Simulation summary

[rVV10] Ir2RuSi6 (space group I4/mmm, tetragonal), (100) slab, film 7.9 angstroms in thickness: calculated energy band gap = 0.0 eV
[HSE06@PBE] zincblende cadmium monosulfide (space group F-43m, cubic), (110) slab, film 6.3 angstroms in thickness: calculated energy band gap = 2.6 eV [measured: bulk CdS (zincblende, F-43m): band gap = 2.4 eV (300 K, direct)]
[DFT (PBE)] Ge4S3Se5 (space group C2), (100) surface, 5.1 Å film: calculated energy band gap = 0.8 eV
[PBE+D3(BJ)] ordered In0.75Ga0.25Se (space group Cm, monoclinic), sheet, 2L: calculated energy band gap = 1.0 eV
[HSE06@PBE] Ga2TeSe (space group R3m): calculated energy band gap = 0.7 eV [measured: GaTe0.5Se0.5 (alloy, monoclinic, C2/m): band gap = 1.8 eV (nanostructure, photoluminescence)]
[DFT (PBE)] In2GaLi3O6 (space group C2/m, monoclinic): calculated energy band gap = 2.4 eV
[HSE03] chalcopyrite CuGaTe2 (space group I-42d), (110) surface, 4.2 Å film: calculated energy band gap = 1.9 eV [measured: bulk CuGaTe2 (chalcopyrite, I-42d): band gap = 1.24 eV]
[DFT-LDA] rock-salt InN (space group Fm-3m), (110) surface, 11.7 Å film: calculated energy band gap = 0.0 eV [measured: bulk InN (P63mc): band gap = 0.7 eV (photoluminescence)]
[HSE06 hybrid DFT] layered hexagonal aluminium nitride, (11-20) slab, film 5.0 angstroms in thickness: calculated energy band gap = 3.0 eV [measured: bulk AlN (wurtzite, P63mc): band gap = 6.2 eV (300 K, direct)]
[DFT (PBE)] NiPd2PtSi2Ge2 (space group Pm, monoclinic): calculated energy band gap = 0.0 eV
[DFT (PBEsol)] ZnPtSc2, (110) film, ≈9-Å-thick layer: calculated energy band gap = 0.0 eV
[LDA (VWN)] zirconium(IV) telluride (ZrTe2) (space group P-3m1, trigonal), sheet, 2L: calculated energy band gap = 0.0 eV